HSE06+D3 predicts that the Cs-Pt compound Cs₂Pt [No. 194] has a theoretical least direct gap of 2.31 eV, a theoretical band gap with spin-orbit coupling of 1.60 eV, a density of 6.14 g/cm³ and an energy above competing phases of 229 meV/atom.
r2SCANh gives N₃₂RuSi₁₅Zn₁₆ [No. 1] a magnetic moment of 0.00 μB per atom.
DFT (r2SCAN) predicts that half-Heusler AsHfIr has a density of 13.05 g/cm³, an energy above competing phases of -50 meV/atom, a cohesive energy of 6.45 eV/atom and a states at Fermi level of 0.01 per eV per atom.
DFT (r2SCAN) predicts that CsGa₂Ta₈Te₈ (cesium gallium tantalum telluride) [No. 83] has a volume of 28.4 Å³ per atom.
hybrid DFT (HSE06) predicts that SiTe₂ [No. 122] has a theoretical band gap of 1.56 eV.
DFT (r2SCAN) gives a (121) slab of Rh-Pt compound RhPt₄ [No. 87] a work function of 5.58 eV.
r2SCAN+rVV10 gives Rb₂GdLuO₄ (rubidium gadolinium lutetium oxide) [No. 10] a bulk modulus of 92 GPa.
DFT (r2SCAN) gives Cu₂S (copper sulfide) [No. 96] a bulk modulus of 103 GPa.
DFT (r2SCAN) gives Ta₂Co₃Si₂ (tantalum cobalt silicide) [No. 160] a volume of 13.4 Å³ per atom.
HSE06, as a correction to r2SCAN+rVV10 predicts that a (001) slab of Al₂CsSbTe₂ [No. 131] (atoms: as cut) has an ionisation energy by HSE06 of 1.20 eV and an electron affinity by HSE06 of -0.48 eV.
the study of a defect (r2SCAN, against HSE06's band edges) predicts that a Hᵢ center in B₄Ba₂Se₁₃ [No. 14] has a defect's formation energy in mid-gap, under the growth that favours it of 1.02 eV.
hybrid DFT (HSE06) gives MgAuScO₃ (magnesium gold scandium oxide) [No. 11] a theoretical least direct gap of 2.97 eV and a theoretical band gap with spin-orbit coupling of 2.72 eV.
DFT (r2SCAN) gives cubic Laves phase Mg₂Nd a volume of 27.2 Å³ per atom. In the lab, it shows a volume of 27.16 Å³/atom (diffraction).
HSE06+D3 gives Mg3OsI8 [P63mc] a magnetic moment of 0.00 μB per atom.
DFT-PBEsol predicts that F₃O₆SbTa₂ [No. 23] has a share of the equilibrium shape on its main form of face of 56 % and a flatness of the equilibrium shape of 1.03.
r2SCAN+rVV10 gives MgSb₄Sc₄Te [No. 71] a formation energy of -1.05 eV per atom.